C14H14Cu2I2N4 (P-1): theory against experiment

Volume: measured: 11.64 Å³/atom (150 K, diffraction) | calculated: r2SCAN+rVV10 11.32 Å³/atom